DFT results

Au₄Cu [I4/m, #87] by PBEsol => average DOS within approximately ±0.2 eV of the Fermi level 0.289 states/eV per atom
Hf₄TaN₄ [I4/m, #87], (001) face, 9.1 Å thick film by HSE06 (remark: doubtful: it includes the strain energy of another functional's geometry) => γ_surf 1.7 J m-2
Ga3NAs2 [C2221], Ge substituting for Ga (next to 2 N), 1 in 12 by r2SCAN => substitution energy E_sub 1.7 eV
CaMg₁₄Zr [P-6m2, #187], neutral Zr-on-Mg antisite defect (next to 10 Mg and 2 Zr), 32-atom host supercell, chemical potentials taken from the elemental phases by r2SCAN => E_form 0.5 eV
LaRhAsF [P4/nmm, #129], (101) face, 10.9 Å thick film by r2SCAN+SOC => theoretical band gap 0.0 eV
SrS₃ [Aea2, #41] by HISS => theoretical band gap 2.6 eV
CoAlGe [P4/nmm, #129] by PBEsol => lowest zone-centre optic mode frequency (negative when imaginary) 140.6 1/cm
ScHfZr₂ [Pnma, #62], (001) face, 6.4 Å thick film by r2SCAN => average nearest-neighbor distance 3.064 angstrom, height difference between the highest and lowest nuclei in the film 4.694 angstrom, shortest nearest-neighbor distance 3.047 angstrom
MgTi4InN2 [P-6m2], (11-20) surface, 7.6 Å film by r2SCAN => average nearest-neighbor distance 2.247 angstrom, height difference between the highest and lowest nuclei in the film 6.450 angstrom, shortest nearest-neighbor distance 1.924 angstrom
orthorhombic CuGeO₃ by HSE06+D3(BJ) (remark: not the ground state) => theoretical largest gap near E_F 3.423 eV, theoretical energy of the lowest unoccupied state relative to the highest occupied state 3.423 eV, largest local magnetic moment (spin contribution) 0.776 μB; vs measured: band gap 3.5 eV (orthorhombic chain germanate, optical absorption)
BaNiGa₂ [R-3m, #166], (11-20) face, 10.4 Å thick film by r2SCAN+SOC (remark: doubtful) => average DOS within approximately ±0.2 eV of the Fermi level 0.847 states/eV per atom
Sc4TaP5 [Immm] by vdW-DF2 => mean atomic volume 19 A^3/atom